DFT results

## α-SnO [P4/nmm]
rev-vdW-DF2 results
lattice constant a: 3.846 Å
lattice constant c: 4.845 Å
density: 6.244 g/cm³
mean distance to the nearest neighbour: 2.246 Å
observed: a = 3.81 Å (tP4), density = 6.446 g/cm³ (tetragonal, 273 K)

## PdPtSbBi [P3m1]
PBEsol results
lattice constant a: 4.216 Å
lattice constant c: 5.556 Å
density: 12.27 g/cm³
mean distance to the nearest neighbour: 2.752 Å

## CuGaCl4 [C2/m]
PBE+D3(BJ) results
lattice constant a: 11.67 Å
lattice constant b: 3.549 Å
lattice constant c: 6.222 Å
density: 3.612 g/cm³
mean distance to the nearest neighbour: 2.401 Å
β of the conventional cell: 101.1 °

## η-carbide Mo6Co6C
PBE results
lattice constant a: 10.85 Å
observed: a = 10.903 Å (powder, 295 K, X-ray diffraction)